First-principles data

| compound | symmetry | system | functional | remark | result | experiment |
|---|---|---|---|---|---|---|
| WV2 | I4/mmm | Ti_V defect, 1 in 18 | r2SCAN meta-GGA | - | cell length a 3.062 angstrom; c-axis lattice parameter 9.096 angstrom; average of the 8 shortest interatomic distances from the doping site 2.688 angstrom; relative change in volume per atom 0.839 % | - |
| WFe5Si4 | P4/mmm | - | HSEsol | - | theoretical electronic band gap 0.00 eV | - |
| Pb2MgS2Se | P3m1 | Cl_Se defect, 1 in 4 | DFT-LDA | - | ΔE_sub -0.63 eV | - |
| ZnAg | Fd-3m | - | HSE06 hybrid DFT | - | mean atomic volume 16.3 Å³/atom | ZnAg (Pm-3m): volume 15.72 Å³/atom (diffraction) |
| In8Se7S | P3m1 | neutral S_Se defect (site 5 of 7), 48-atom cell | r2SCAN+D3(BJ) | - | average outward displacement of the defect's nearest neighbors -0.048 angstrom; maximum displacement of a host atom from its unrelaxed position 0.049 angstrom | - |
| Co2GdSi2 | I4/mmm | neutral v_Si defect, 40-atom cell | DFT (PBEsol) | - | density of electronic states g(E) within roughly 0.4 eV on either side of the Fermi level 0.652 states/eV per atom; spin polarization ratio near the Fermi energy 1.97 %; total magnetic moment per cell 0.183 Bohr magnetons; largest local spin magnetic moment μ_spin 7.009 Bohr magnetons | - |
| Al3Ru4W (100) surface | I4/mmm | 4.2 Å film | r2SCAN+SOC | doubtful | density of electronic states g(E) within roughly 0.2 eV on either side of the Fermi level 1.063 states/eV per atom | - |
| In3Ga | Pm-3m | - | HSE06 hybrid DFT | - | theoretical electronic band gap 0.00 eV | - |
| In2PtRhBa | P4/nmm | neutral v_Rh defect, 30-atom cell, from the pure elements | DFT (PBEsol) | - | formation energy E_f 0.54 eV | - |
| CdCuAgGeSe4 | I-4 | Au_Ag defect, 1 in 4 | DFT (PBEsol) | - | theoretical energy separation between the highest filled and lowest empty states 0.000 eV | - |
| Al10Ni3CoTi2 | Amm2 | - | r2SCAN meta-GGA | - | crystal density 4.583 g/cm3; average nearest-neighbour interatomic distance 2.488 angstrom; cell length a 5.515 angstrom; b 5.513 angstrom; c-axis lattice parameter 14.31 angstrom; mean nearest-neighbour (NN) distance of nickel for a coordination number of 12 2.575 angstrom | - |
| La4GeSb | P21/m | (100) surface, 12.2 Å film | HSE06 hybrid DFT | - | work function Φ 2.34 eV | - |
| BeZnTe2 | - | (010) film, about 8 Å thick ({11-20} on the underlying hexagonal axes), with S for the outermost Te | HISS | - | theoretical electronic band gap 3.57 eV | - |
| BiSb5Se9 | P31m | - | PET-MAD-S 1.6+D3(BJ) (machine-learned potential) | - | mean atomic volume 27.7 Å³/atom | - |
| AlPd4Sc5 | - | slab model of the (101) surface, about 10 Å thick ({510} on the underlying cubic axes), with Ni for the outermost Pd | r2SCAN meta-GGA | - | work function Φ 3.73 eV | - |
| In2Rh (111) surface | Fm-3m | 14.5 Å film | r2SCAN meta-GGA | - | γ_surf 0.93 J/m2 | - |
| InCuRhZr (110) surface | F-43m | 11.3 Å film | DFT-LDA | - | density of electronic states g(E) within roughly 0.2 eV on either side of the Fermi level 0.689 states/eV per atom | - |
| Hg2Ba (110) surface | Imma | 10.8 Å film | DFT-LDA | doubtful: it includes the strain energy of another functional's geometry | γ_surf 0.69 J/m2 | - |
| La4Ge3 | I-43d | neutral v_Ge defect, 28-atom cell, Ge-rich | HSE06 hybrid DFT | doubtful: it includes the strain energy of another functional's geometry | formation energy E_f 2.89 eV | - |
| cubic perovskite SrFeO3 | Pm-3m | Co substituting for Fe, 1 in 8 | DFT (PBEsol) | doubtful | total magnetic moment per cell 26.2 Bohr magnetons | - |
| In2ScNaCl6 | R3 | Cd_In defect (site 2 of 2), 1 in 8 | HLE17 | - | total magnetic moment per cell 1.006 Bohr magnetons; largest local spin magnetic moment μ_spin 0.400 Bohr magnetons | - |
| RbScS2 | R-3m | (11-20) surface, 11.4 Å film | r2SCAN+D3(BJ)-ATM | - | VBM depth below vacuum 4.54 eV | - |
| wolframite-type NiMoO4 | P2/c | Li substituting for Ni, 25% Li | DFT-LDA | not the ground state | theoretical energy separation between the highest filled and lowest empty states 0.000 eV | - |
| NbCoSr2O6 | Fm-3m | Hf_Nb defect, 1 in 4 | r2SCAN meta-GGA | doubtful: the cells may be in different spin or electronic states, so their differences needn't come from the stated change | total magnetic moment per cell 17 Bohr magnetons; largest local spin magnetic moment μ_spin 3.195 Bohr magnetons | - |